Simulation summary

[r2SCAN+U] As2NiO4 (P4_2/mbc, #135): total magnetic moment per atom = 0.00 μ_B/atom
[r2SCAN meta-GGA] As2Ni3Sc (C2/m, #12): computed band gap = 0.00 eV
[r2SCAN+rVV10] LiSe5Sn4 (I4/m, #87), (001) facet: surface energy σ = 0.33 J/m^2
[r2SCAN+U] Ca3Mn2O7 (Cmc2_1, #36): largest atomic magnetic moment = 2.52 μB, magnetization = 0.00 T, min(E_non-FM) − EFM = -25 meV per magnetic atom
[HSE06 hybrid DFT] Al14Mg3O24 (Cm, #8), V_O[0] defect, O-rich: defect formation energy = 6.56 eV
[r2SCAN meta-GGA] SrCa7Ta12O38 (R3), (01-12) surface: surface energy σ = 1.05 J/m^2
[r2SCAN meta-GGA] potassium thioantimonite (K3SbS3) (P2_13, #198): E_form = -1.17 eV/atom
[r2SCAN meta-GGA] IrNiSi (Pnma, #62): compression modulus = 270 GPa
[r2SCAN meta-GGA] Ca3Pt2 (R-3, #148), (0001) facet: electron work function = 2.76 eV
[r2SCAN+U+rVV10] NiO8Tc3 (R-3m, #166): V/N = 11.5 Å³/atom
[r2SCAN meta-GGA] AgO2Pd (P2/m, #10), (10-2) facet: surface energy σ = 1.13 J/m^2
[HSE06+D3] S16VW7 (P-6m2, #187): E_form = -0.91 eV/atom
[HSE06 hybrid DFT] lanthanum metaphosphate (LaP3O9) (C222_1, #20): computed smallest direct gap = 7.56 eV
[r2SCAN meta-GGA] Al3La2Pd4 (Cmce, #64): total magnetic moment per atom = 0.00 μ_B/atom
[r2SCANh] BaMg26Se27 (Fm-3m): V/N = 21.0 Å³/atom
[r2SCAN meta-GGA] AsIn3P2 (Cc, #9): total magnetic moment per atom = 0.00 μ_B/atom
[r2SCANh] AlAs8B15P8 (C2, #5): V/N = 13.1 Å³/atom
[HSE06 hybrid DFT] CsCuNdTe3 (Cmcm, #63) (remark: 4f levels left out): computed band gap = 0.00 eV
[r2SCAN+rVV10] BCo3LuNi (Cmmm, #65): E_form = -0.31 eV/atom
[RPBE] LaRuSi (P4/nmm), (001) surface: Ead of H using RPBE = -0.12 eV
[r2SCAN+rVV10] Al2Ba2Li15 (R-3m, #166): crystal elongation from the Wulff construction = 1.08, flatness of the equilibrium crystal shape = 1, dominant facet family's share of the equilibrium crystal shape (ECS) area = 25 %, Wulff-shape surface energy Σγ_hkl A_hkl/ΣA_hkl = 0.53 J/m^2, energy of formation for a particle 5 nanometres in size = 0.070 eV/atom, Wulff shape sphericity Ψ = 0.97
[HSE06 hybrid DFT] Bi12SiO20 (I23): computed smallest direct gap = 3.92 eV, computed band gap including spin-orbit coupling = 3.24 eV [expt.: band gap 3.2 eV (single crystal)]
[derived from a search for surface states (r2SCAN)] BeP2 (C2/c) (remark: may differ on a face or cut of like energy): bulk bandgap retention at the surface with a semilocal functional = 97 %
[r2SCAN meta-GGA] lanthanum yttrium oxide (LaYO3) (Ibca, #73), (111) facet: surface energy σ = 0.84 J/m^2
[r2SCAN+U+rVV10] CuMnO2 (C2/m): largest atomic magnetic moment = 3.34 μB, magnetization = 0.00 T, min(E_non-FM) − EFM = -32 meV per magnetic atom [expt.: ordered moment 3.03 μB (for Mn, roughly, at 4 K, by neutron diffraction, on a powder)]
[r2SCAN meta-GGA] AlAu5Mg2 (Pbam, #55): V/N = 17.0 Å³/atom
[r2SCAN+rVV10] In5NaTe8 (P-42m, #111): total magnetic moment per atom = 0.00 μ_B/atom
[r2SCAN0] F6PdPt (R-3, #148): computed band gap = 4.63 eV
[r2SCAN+rVV10] CoSbSe (P2/m) (remark: with most of the surface rearranged): crystal elongation from the Wulff construction = 1.04, flatness of the equilibrium crystal shape = 1.248, dominant facet family's share of the equilibrium crystal shape (ECS) area = 27 %, Wulff-shape surface energy Σγ_hkl A_hkl/ΣA_hkl = 0.89 J/m^2, energy of formation for a particle 5 nanometres in size = -0.067 eV/atom, Wulff shape sphericity Ψ = 0.91
[r2SCAN meta-GGA] Au2AlBO4 (I-4), (123) surface: surface energy σ = 0.21 J/m^2
[r2SCAN meta-GGA] Co4MnTa (F-43m, #216): compression modulus = 199 GPa
[r2SCAN meta-GGA] F64H16Na16Pt7Ti (C2/m, #12): computed band gap = 3.06 eV